Simulation summary

Within GGA-PBEsol, Mn4FeNi3 (Pmmm, #47) (ε_[010] = +2%, uniaxial) is found to have a V/N of 12 Å³/atom.

Ti2Mo5 (I4/mmm, #139) was studied in HSE12s, where its V/N equals 15 Å³/atom.

Cd2Zn2SSe3 (P3m1, #156) was studied in PET-OMAD-S (machine-learned potential), where its V/N equals 24 Å³/atom.

MgCd3Zn2Te6 (P3m1, #156) was studied in r²SCAN, where its V/N equals 33 Å³/atom.

Within r²SCAN+D3(BJ), CH3SiNO (Pnma, #62) (biaxial ε_∥ = -1%, (001) plane) is found to have a V/N of 12 Å³/atom.

AlInBi4Se8 (P2/m, #10) (ε_[100] = -2%, uniaxial) was studied in GGA-PBEsol (remark: doubtful: it relaxed to a cell whose proportions differ from the given one's by over 8%), where its V/N equals 26 Å³/atom.

Within GGA-PBEsol, Ag10Te4SeS (C2, #5) (pressurized to 4.5 GPa) is found to have a V/N of 22 Å³/atom.

Nb3V5Ag (Imm2, #44) was studied in PET-OMat-S (machine-learned potential), where its V/N equals 16 Å³/atom.

Within MACE-MPA-0 (machine-learned potential), CoPtNi2Si4 (I4mm, #107) (biaxial ε_∥ = +1.2%, (001) plane) is found to have a V/N of 13 Å³/atom.

Ti2ZrMoSe8 (C2/m, #12) (biaxial ε_∥ = +1.5%, (100) plane) was studied in rVV10, where its V/N equals 23 Å³/atom.

Within WC, LaVO4 (I41/a, #88) is found to have a V/N of 13 Å³/atom. In the lab, LaVO4 (P21/c) shows a volume of 13.90 Å³/atom (293 K, diffraction).

Within SOGGA, Ac2S2Te (P-3m1, #164) is found to have a V/N of 32 Å³/atom.

Within r²SCAN, Ti2WAl2 (C2/m, #12) (pressurized to 15 GPa) is found to have a V/N of 15 Å³/atom.

Within SevenNet-l3i5 (machine-learned potential), CaZn (P4/mmm, #123) is found to have a V/N of 25 Å³/atom.

ZnIn4P4Se (R3m, #160) was studied in GGA-PBEsol, where its V/N equals 25 Å³/atom.

ZnGeO3 (Cmcm, #63) was studied in rigid-ion Morse (force field), where its V/N equals 9 Å³/atom.